PBE+rVV10L run on rock-salt hafnium(III) nitride [Fm-3m] (remark: without LO-TO splitting) finished: highest zone-center phonon frequency = 496 cm⁻¹
BLYP run on CCuGa [F-43m] finished: density of states within about 0.2 eV of the Fermi level = 0.102 states/eV per atom
PBE+D3(BJ) run on SSeSn [Cm] finished: volume = 24 Å³ per atom
HSE run on Cs4I3Br [Im-3m] finished: theoretical band gap = 4.5 eV
GGA-PBE run on rhombohedral elemental antimony [R-3m], +2.4% (0001) biaxial strain finished: volume = 32 Å³ per atom [expt.: unstrained Sb (R-3m): volume = 29.99 Å³/atom (78 K, diffraction)]
GGA-PBEsol run on CuMnSb [I-4m2], -1% (001) biaxial strain finished: density of states within about 0.4 eV of the Fermi level = 0.334 states/eV per atom, largest spin moment on one atom = 4.186 μB [expt.: unstrained CuMnSb (cubic, F-43m): ordered moment = 3.9 μB (for Mn, 4.2 K)]
AM05 run on AlN5Nb4 [C2/m], -3% equibiaxial strain in (100), other strain components zero finished: density of states within about 0.2 eV of the Fermi level = 0.328 states/eV per atom
GGA-PBEsol run on Al2LuO6Y [P-3m1], +2% (10-10) biaxial strain finished: mean electron effective mass = 0.37 electron masses
GGA-PBE run on InPb [R-3m] finished: volume = 30 Å³ per atom
GGA-PBE run on δ-AuSn [P63/mmc] (remark: without LO-TO splitting) finished: highest zone-center phonon frequency = 145 cm⁻¹
MACE-MPA-0 (machine-learned potential) run on AsSn4 [I4/mmm] finished: formation energy = 0.1 eV per atom
MACE-MPA-0 (machine-learned potential) run on PbB2GeO6 [R-3] finished: formation energy = -2.1 eV per atom
PW91 run on cubic Laves phase HfW2 finished: density of states within about 0.2 eV of the Fermi level = 0.418 states/eV per atom
revPBE run on Mo2NbTi [P2/m] finished: volume = 17 Å³ per atom
GGA-PBEsol run on delta′-dititanium nitride finished: formation energy = -1.5 eV per atom [expt.: Ti2N (P42/mnm): formation enthalpy = -397.4 kJ/mol (handbook value quoted as experimental)]
PET-MAD-S 1.6 (machine-learned potential) run on α-germanium(II) telluride, +1.6% (0001) biaxial strain (remark: without LO-TO splitting) finished: highest zone-center phonon frequency = 140 cm⁻¹ [expt.: unstrained GeTe (rhombohedral ferroelectric, R3m): highest zone-centre phonon = 127 cm⁻¹ (Raman scattering)]
SevenNet-0 (machine-learned potential) run on AsIn4P3 [Cm] finished: shear modulus (Hill average) = 25.85 GPa, Young's modulus (Hill average) = 66.90 GPa
PBE+D3(BJ) run on As8SSe3 [P3m1] finished: density of states within about 0.4 eV of the Fermi level = 0.388 states/eV per atom
PBE+D3(BJ) run on PbGeO3 (lead metagermanate) [Cmcm] finished: volume = 12 Å³ per atom [expt.: PbGeO3 (R-3): volume = 17.08 Å³/atom (293 K, diffraction)]
PBE0@PBE run on GeHf2O8Si [Cmmm] finished: theoretical band gap = 4.2 eV
GFN1-xTB (tight binding) run on Sn3Si2 [Cm], -2% biaxial strain in the (001) plane finished: energy relative to the unstrained cell = 3.204 meV/atom, mean in-plane stress, positive in tension = -0.511 GPa
GGA-PBEsol run on wurtzite magnesium telluride, -1.2% (0001) biaxial strain finished: lattice constant a = 4.507 Å, lattice constant c = 7.496 Å, density = 3.825 g/cm³, mean distance to the nearest neighbour = 2.774 Å, shortest distance from Mg to its first shell of neighbours = 2.774 Å, longest distance from Mg to its first shell of neighbours = 2.789 Å [expt.: unstrained MgTe (hexagonal, P63mc): density = 3.86 g/cm³; unstrained MgTe (wurtzite, P63mc): a = 4.54, c = 7.39 Å (298 K)]
PBE+D3(BJ) run on BrGaSb [P-3m1], using the GaSbI cell parameters finished: density of states within about 0.2 eV of the Fermi level = 0.451 states/eV per atom
HSEsol run on Al2MnTe4 [I-42m], [001], [100] shear strain component = +1.8% finished: theoretical band gap = 1.9 eV